ordered WS1.75Se0.25 [#6], uniaxial strain ∥ [010]: -0.5%
functional: PBE0@PBE
theoretical band gap: 2.0 eV

CoNi2Ru [#156]
functional: DFT (PBEsol)
theoretical band gap: 0.0 eV

CdZnSSe [P3m1]
functional: HSE06@PBE
theoretical band gap: 2.0 eV
expt.: Cd0.5Zn0.5S0.5Se0.5 (wurtzite, P63mc): band gap = 2.43 eV (film, 300 K, optical transmission)

PbCdI4 [#156]
functional: HSEsol
remark: doubtful: the step to a band edge, which was taken from another method's bands, may not hold here
theoretical band gap: 2.6 eV

CaSrO4 [C2/m]
functional: PBEsol+D3
theoretical band gap: 2.8 eV

TaSbO5 [#107]
functional: PBE0@PBE
theoretical band gap: 4.4 eV

germanium dioxide [#15]
functional: PBE0@PBE
theoretical band gap: 6.0 eV
expt.: GeO2 (rutile, P42/mnm): band gap = 4.68 eV

Ga2SbBN4 [#187]
functional: RPBE
theoretical band gap: 0.0 eV

Bi2MgSnO6 [#123]
functional: mBJ
theoretical band gap: 1.3 eV

KLaSiS4 [#11], uniaxial strain ∥ [100]: -1.5%
functional: HSE06@PBE
theoretical band gap: 3.9 eV

PbSi4C5 [#160], -2.4% equibiaxial strain in (0001)
functional: DFT-LDA
remark: doubtful: the gap is so narrow that the bands may be crossed or inverted
theoretical band gap: 0.1 eV

ZrTaWSi6 [#3]
functional: DFT (PBEsol)
theoretical band gap: 0.0 eV